Calculated properties

When ZnLiP (P6_3mc, #186) is calculated with DFT-PBEsol (remark: without LO-TO splitting), the maximum zone-center phonon frequency (no LO-TO splitting) is 342 cm⁻¹. In experiments on ZnLiP (F-43m), the highest zone-centre phonon is 363 cm⁻¹ (Raman scattering).
We ran DFT-r2SCAN on ScRbO2 (P6_3/mmc, #194) (-1% uniaxial strain along [1-100]) (remark: without LO-TO splitting) and found that its maximum zone-center phonon frequency (no LO-TO splitting) is 605 cm⁻¹.
When IrCr3Zr2 (R-3m, #166) is calculated with DFT-PBEsol (remark: without LO-TO splitting), the maximum zone-center phonon frequency (no LO-TO splitting) is 328 cm⁻¹.
When NbIr2Cu (P4/mmm) is calculated with PET-OMat-S (machine-learned potential) (remark: without LO-TO splitting), the maximum zone-center phonon frequency (no LO-TO splitting) is 196 cm⁻¹.
We ran DFT-r2SCAN on InHg2KSe4 (I222, #23) (remark: without LO-TO splitting) and found that its maximum zone-center phonon frequency (no LO-TO splitting) is 240 cm⁻¹.
We ran DFT-PBEsol on antiperovskite PtCr3N (remark: not the ground state; doubtful; without LO-TO splitting) and found that its maximum zone-center phonon frequency (no LO-TO splitting) is 670 cm⁻¹.
We ran DFT-r2SCAN on ZrTiGe2O8 (Immm) (at 10 GPa) (remark: without LO-TO splitting) and found that its maximum zone-center phonon frequency (no LO-TO splitting) is 883 cm⁻¹.
When Ge3Si5 (R3m, #160) (+1.6% uniaxial strain along [0001], other dimensions held) is calculated with PET-OMAD-S (machine-learned potential) (remark: without LO-TO splitting), the maximum zone-center phonon frequency (no LO-TO splitting) is 476 cm⁻¹.
When ZnCuIrSr (R3m, #160) (-0.5% uniaxial strain along [1-100]) is calculated with DFT-r2SCAN (remark: without LO-TO splitting), the maximum zone-center phonon frequency (no LO-TO splitting) is 243 cm⁻¹.
We ran DFT-r2SCAN on Al6P3AsSb2 (P3m1, #156) (+1% uniaxial strain along [0001]) (remark: without LO-TO splitting) and found that its maximum zone-center phonon frequency (no LO-TO splitting) is 447 cm⁻¹.
When Cd3PbTe4 (Cm, #8) is calculated with PET-OMAD-S (machine-learned potential) (remark: without LO-TO splitting), the maximum zone-center phonon frequency (no LO-TO splitting) is 159 cm⁻¹.
When CuSc2La (P4mm, #99) (on the lattice of LaY2Cu) is calculated with DFT-HSE06 (remark: without LO-TO splitting), the maximum zone-center phonon frequency (no LO-TO splitting) is 157 cm⁻¹.
When cubic perovskite MoBaO3 (Pm-3m, #221) (-2% uniaxial strain along [111]) is calculated with DFT-PBEsol (remark: without LO-TO splitting), the maximum zone-center phonon frequency (no LO-TO splitting) is 576 cm⁻¹.
When PbSe (P21/m) (at 1.5 GPa) is calculated with DFT-r2SCAN (remark: without LO-TO splitting), the maximum zone-center phonon frequency (no LO-TO splitting) is 166 cm⁻¹.
We ran PET-OMat-S (machine-learned potential) on Y3TiN4 (Cmmm) (remark: without LO-TO splitting) and found that its maximum zone-center phonon frequency (no LO-TO splitting) is 606 cm⁻¹.
When Cu2MgSiS4 (I-42m, #121) is calculated with DFT-PBEsol (remark: without LO-TO splitting), the maximum zone-center phonon frequency (no LO-TO splitting) is 499 cm⁻¹.
When Ta2CoIr3 (R-3m) is calculated with SevenNet-0 (machine-learned potential) (remark: without LO-TO splitting), the maximum zone-center phonon frequency (no LO-TO splitting) is 305 cm⁻¹.
We ran N12 on TaNb3As2P2 (Cm) (-3.6% biaxial strain in the (001) plane) (remark: without LO-TO splitting) and found that its maximum zone-center phonon frequency (no LO-TO splitting) is 450 cm⁻¹.
When K5RbP2 (P3m1, #156) (+1.5% biaxial strain in the (0001) plane) is calculated with DFT-PBEsol (remark: without LO-TO splitting), the maximum zone-center phonon frequency (no LO-TO splitting) is 172 cm⁻¹.
When CoNbTi4 (P4/mmm, #123) (+2.25% shear strain between [001] and [100]) is calculated with DFT-r2SCAN (remark: without LO-TO splitting), the maximum zone-center phonon frequency (no LO-TO splitting) is 307 cm⁻¹.
When Pt5W (P-62m, #189) (+3% uniaxial strain along [1-100]) is calculated with DFT-r2SCAN (remark: without LO-TO splitting), the maximum zone-center phonon frequency (no LO-TO splitting) is 184 cm⁻¹.
When Hg2CdTeSSe (P2_1, #4) is calculated with PET-MAD-S 1.6 (machine-learned potential) (remark: without LO-TO splitting), the maximum zone-center phonon frequency (no LO-TO splitting) is 260 cm⁻¹.
When Al4Se3S2 (C2/m) (on the lattice of In4Se3S2) is calculated with MACE-MPA-0 (machine-learned potential) (remark: without LO-TO splitting), the maximum zone-center phonon frequency (no LO-TO splitting) is 299 cm⁻¹.
When TlRb2I3 (Immm, #71) is calculated with DFT-HSE06 (remark: without LO-TO splitting), the maximum zone-center phonon frequency (no LO-TO splitting) is 80 cm⁻¹.